Computed values

Q: What does PBEsol+D3 give for NaInGeS4 (space group I-4)?
A: The mean atomic volume is 24.9 Å³ per atom.

Task: estimate the DFT-HSE06 result for Sr₂ZrTiN₄ (space group No. 99).
Answer: mean atomic volume 15.6 Å³ per atom

Task: estimate the rev-vdW-DF2 result for Hf₃Ti₂Se₉Te (space group No. 156) (pressurized to 1.5 GPa).
Answer: mean atomic volume 23.2 Å³ per atom

Task: estimate the SevenNet-l3i5 (machine-learned potential) result for CrMo₂Si₂C₅ (space group No. 156) (remark: doubtful: it relaxed to a cell whose proportions differ from the given one's by over 8%).
Answer: mean atomic volume 11.4 Å³ per atom

Q: What does PET-OMat-S (machine-learned potential) give for ordered Si₀.₅Ge₀.₄Sn₀.₁ (space group No. 44)?
A: The mean atomic volume is 23.1 Å³ per atom.

Q: What does DFT-PBEsol give for TiTa₅Al₂ (space group No. 115)?
A: The mean atomic volume is 16.9 Å³ per atom.

Q: What does DFT-PBEsol give for W₂CoNi₂Si₄ (space group No. 156)?
A: The mean atomic volume is 13.8 Å³ per atom.

Q: What does MACE-MPA-0 (machine-learned potential) give for Cr₂Pt₉Cu (space group No. 123)?
A: The mean atomic volume is 14.9 Å³ per atom.

Q: What does MACE-MPA-0 (machine-learned potential) give for BaGa₂GeO₆ (space group No. 148) (R3̄ atomic arrangement with 33% mixed pairs)?
A: The mean atomic volume is 15.0 Å³ per atom.

Q: What does DFT-r2SCAN give for HfRuGe (space group Ima2)?
A: The mean atomic volume is 16.1 Å³ per atom.

Task: estimate the DFT-PBEsol result for Mn3NiSi4 (space group R3).
Answer: mean atomic volume 11.1 Å³ per atom

Task: estimate the MACE-MPA-0 (machine-learned potential) result for LiCaLuF6 (space group P3).
Answer: mean atomic volume 11.5 Å³ per atom

Q: What does DFT-PBEsol give for CuMnPO₅ (space group No. 2)?
A: The mean atomic volume is 11.0 Å³ per atom.

Task: estimate the DFT-PBEsol result for TiNi₂Si₆ (space group No. 71) (biaxially strained by -2% in the (010) plane).
Answer: mean atomic volume 13.6 Å³ per atom

Task: estimate the SevenNet-l3i5 (machine-learned potential) result for Ta₃Si₅C₈ (space group No. 156).
Answer: mean atomic volume 11.9 Å³ per atom

Q: What does vdW-DF-cx give for CrRu₃ (space group No. 221) (+2.4% uniaxial strain parallel to [001])?
A: The mean atomic volume is 13.2 Å³ per atom.

Task: estimate the MACE-MPA-0 (machine-learned potential) result for AgAlGeO4 (space group C2).
Answer: mean atomic volume 15.0 Å³ per atom

Q: What does DFT-HSE06 give for LaFeIrAsP (space group No. 21)?
A: The mean atomic volume is 17.5 Å³ per atom.

Task: estimate the DFT (LDA) result for PbO₂ (space group No. 225) (pressurized to 3 GPa).
Answer: mean atomic volume 11.9 Å³ per atom
Experiment gives PbO2 (P42/mnm) at ambient pressure a volume of 13.87 Å³/atom (diffraction).

Q: What does SevenNet-l3i5 (machine-learned potential) give for Nb₃VAs₄Te₄ (space group No. 5)?
A: The mean atomic volume is 20.8 Å³ per atom.

Q: What does PET-OMat-S (machine-learned potential) give for In₃GaBAs₅ (space group No. 160)?
A: The mean atomic volume is 25.3 Å³ per atom.

Task: estimate the PET-OMAD-S (machine-learned potential) result for CaAl₂Bi₂ (space group No. 166).
Answer: mean atomic volume 29.8 Å³ per atom

Task: estimate the MACE-MPA-0 (machine-learned potential) result for CaSbO₃ (space group No. 12).
Answer: mean atomic volume 14.0 Å³ per atom

Q: What does DFT-PBEsol give for BaSrZr₂O₆ (space group No. 44) (+2% uniaxial strain parallel to [100])?
A: The mean atomic volume is 14.3 Å³ per atom.